crystal  symmetry  system  expt.  functional  remark  result
TiNiFe2Ir2Al2  P-4m2  -  -  rSCAN  not the ground state; doubtful: it includes the strain energy of another functional's geometry  formation energy -0.47 eV per atom
cubic Ir3Cd7  Im-3m  -  -  DFT-r2SCAN  -  calculated band gap 0.00 eV
orthorhombic TaMoO5  Pmma  -  -  DFT-HSE06  -  calculated band gap 0.00 eV
monoclinic CoGe2  C2/m  -  -  PET-OMat-S (machine-learned potential)  -  bulk modulus 120 GPa
TlInSe  C2/m  -  -  OFR2  doubtful: it includes the strain energy of another functional's geometry  formation energy -0.37 eV per atom
monoclinic VReSe3Te  Pm  biaxially strained by -3% in the (001) plane  -  DFT (LDA)  -  calculated band gap 0.00 eV
layered LiNbO2  -  uniaxially strained by +3% along [1-100]  unstrained LiNbO2 (P63/mmc): volume = 9.66 Å³/atom (diffraction)  DFT-PBEsol  -  volume 9.6 Å³ per atom
monoclinic ordered Hf0.25Ti0.75O2  Cm  biaxially strained by -2% in the (001) plane  -  DFT-PBEsol  -  electron effective mass 0.68 electron masses
orthorhombic KBa2BiO5  Immm  -1.5% equibiaxial strain in (010), other strain components zero  -  DFT-HSE06  doubtful  hole mass (harmonic mean over directions) 1.829 m_e
triclinic C16H10HgN4O2  P-1  -  -  DFT (LDA)  doubtful: it includes the strain energy of another functional's geometry  formation energy -0.08 eV per atom
triclinic C8H26Al2N4  P-1  under 3 GPa pressure  -  r2SCAN+D3(BJ)  -  longest distance from Al to its first shell of neighbours 1.575 Å; change in volume -14.94 %
orthorhombic Ba2CdSb2  Cmc21  -  -  HSE12s  -  calculated smallest direct gap 1.021 eV
Gd3Zr2AlSn3  P63/mcm  -  -  PBE+U  -  formation energy -0.54 eV per atom
Cs2TlRhCl6  Fm-3m  -  -  DFT-HSE06  -  calculated smallest direct gap 3.134 eV; shear modulus (Hill average) 9.29 GPa; Young's modulus (Hill average) 24.16 GPa; elastic constant C11 43.28 GPa; elastic constant C12 8.58 GPa; elastic constant C44 5.95 GPa
Ge2SSe  Pmn21  -  Ge2SSe (alloy, Pnma): band gap = 1.38 eV (polarised absorption and photoreflectance)  r2SCAN+rVV10  -  calculated band gap 1.17 eV
cubic LiTaPtZn  F-43m  -  -  PET-OMat-S (machine-learned potential)  -  lowest optical phonon at the zone centre (negative if imaginary) 155.3 cm⁻¹
cubic Re3Ir  Pm-3m  biaxially strained by -1% in the (001) plane  -  SCAN  -  volume 14.0 Å³ per atom
monoclinic Hf3S4Te2  C2/m  -  -  r2SCAN+D3(BJ)  -  lattice constant a 15.07 Å; lattice constant b 3.717 Å; lattice constant c 8.923 Å; density 6.431 g/cm³; mean distance to the nearest neighbour 2.591 Å; β of the conventional cell 108.4 °
triclinic C6H16Al2Cl4N2  P-1  uniaxially strained by +0.5% along [010]  -  HSE06+D3  -  longest distance from Cl to its first shell of neighbours 2.114 Å
tetragonal PtAlIn  P4/nmm  uniaxially strained by +0.75% along [100]  -  DFT-PBEsol  -  volume 19.3 Å³ per atom
Mg2FeH6  Fm-3m  -  highest zone-centre phonon = 1873 cm⁻¹ (Raman and inelastic neutron scattering)  DFT-PBEsol  without LO-TO splitting  highest zone-center phonon 1924 cm⁻¹
trigonal ordered AgCl0.5I0.5  P3m1  uniaxially strained by +1.5% along [11-20]  -  DFT-PBEsol  doubtful  mean electronic relative permittivity 4.974; long-wavelength refractive index (mean over directions) 2.230
tetragonal NpCr2Ge2  I4/mmm  -  -  r2SCAN+SOC  -  magnetic moment 0.69 μB per atom
rhombohedral BaAl2GeO6  R-3  -  -  SevenNet-l3i5 (machine-learned potential)  -  bulk modulus 106 GPa
triclinic C16H8N2  P-1  -  -  EV93  -  electron effective mass 2.74 electron masses
Bi3S4  R-3m  +0.8% biaxial strain in the (0001) plane  -  DFT (LDA)  -  volume 24.8 Å³ per atom
tetragonal La3Mg4Sc  P4/mmm  -  -  rMS-RPBEl  doubtful: it includes the strain energy of another functional's geometry  formation energy -0.07 eV per atom
triclinic ordered CuZn0.5Cd0.5GaS3  P1  -  -  DFT-HSE06  -  volume 20.1 Å³ per atom
hexagonal Mo2GaC  P-6m2  -  -  MACE-MPA-0 (machine-learned potential)  -  elastic Debye temperature 444.7 K
AgZn2GaO4  I-42m  -  -  LAK  -  calculated smallest direct gap 0.900 eV
Ga2ScAl3N4P2  Cm  +2% biaxial strain in the (001) plane  -  DFT-r2SCAN  -  energy relative to the unstrained cell 7.736 meV/atom; mean in-plane stress, positive in tension 4.264 GPa
rhombohedral Y4Ti3O12  R-3  fixed La4Ti3O12 cell  -  PBEsol+U  -  calculated band gap 3.09 eV